DFT results

At the PBEsol level, MnFe2Al [I4/mmm] (at 6 GPa) shows a net magnetic moment of 0.00 μB per atom. Measurements on MnFe2Al (Fm-3m) at ambient pressure find a saturation moment per atom of 0.395 μB (magnetization).

At the vdW-DF-cx level, Co2Ni [Cm] (+2% uniaxial strain along [001]) shows a net magnetic moment of 1.30 μB per atom.

According to LDA, Ni₄CaO₈ [R3̄m] has a net magnetic moment of 0.14 μB per atom.

According to PBE+U, Nb₄V₅NaO₁₈ [Cm] has a net magnetic moment of 0.07 μB per atom.

According to rev-vdW-DF2, TiNiCl₆ [R3] (+3% biaxial strain in the (0001) plane) has a net magnetic moment of 0.25 μB per atom.

At the PW91+U level, Cr₂MnS₄ [C2/m] shows a net magnetic moment of 0.14 μB per atom. In experiments on Cr2MnS4 (spinel, Fd-3m), the saturation moment per atom is 0.171 μB (canted Yafet-Kittel spin structure).

At the RPBE level, Ni₃Co₃Fe₂ [P4̄m2] shows a net magnetic moment of 1.52 μB per atom.

At the PBEsol level, FeCo [Cmmm] (remark: doubtful) shows a net magnetic moment of 2.13 μB per atom. When Fe0.5Co0.5 (Pm-3m) is measured, the saturation moment per atom is 2.42 μB (magnetization).

According to LDA+U, GaMn₃Li₂O₈ [R3̄m] has a net magnetic moment of 0.71 μB per atom.

At the PBE level, a 2D sheet of VSe₂ (remark: doubtful) shows a net magnetic moment of 0.22 μB per atom.

According to vdW-DF-C09, Ge₂V₂Te₅ [P3̄m1] (P-3m1 order with 43% unlike pairs) has a net magnetic moment of 0.48 μB per atom.

At the r2SCAN level, V₂BiYO₈ [I4̄m2] shows a net magnetic moment of 0.00 μB per atom.

At the r2SCAN level, Sr8VPt3O16 [I-4] shows a net magnetic moment of 0.04 μB per atom.

According to PBE, V3Ni5B2 [P4/mbm] has a net magnetic moment of 0.36 μB per atom.

At the PBE level, Fe4GeSi4 [P21/m] shows a net magnetic moment of 0.30 μB per atom.

According to LDA, LaYCr2O6 [P4/mmm] (on the lattice of LaYTi2O6) has a net magnetic moment of 0.60 μB per atom.

At the PBEsol level, V₃TiO₆ [R3] (-0.5% biaxial strain in the (0001) plane) shows a net magnetic moment of 0.12 μB per atom.

At the PBE+D3(BJ) level, IrNiCl₆ [C2] (-4.5% uniaxial strain along [100]) shows a net magnetic moment of 0.13 μB per atom.

At the PBE+D3(BJ) level, ReTi₂WS₈ [P6̄m2] (-0.8% biaxial strain in the (0001) plane) shows a net magnetic moment of 0.04 μB per atom.

At the RPBE level, NbCrSe2 [P-6m2] (+2% biaxial strain in the (10-10) plane) (remark: not the ground state) shows a net magnetic moment of 1.07 μB per atom.

According to r2SCAN, Fe4O5 [Cmcm] has a net magnetic moment of 2.00 μB per atom.

According to LDA, NiCo [R3̄m] has a net magnetic moment of 1.12 μB per atom. As measured, NiCo (Fm-3m) has a saturation moment per atom of 1.2 μB (extrapolated to 0 K and infinite field, magnetic induction).

According to PBEsol, NaMnP [P4/nmm] (-1.5% biaxial strain in the (100) plane, other dimensions held) has a net magnetic moment of 0.42 μB per atom.

At the PBE level, HgBa2CoO4 [P4/mmm] shows a net magnetic moment of 0.22 μB per atom.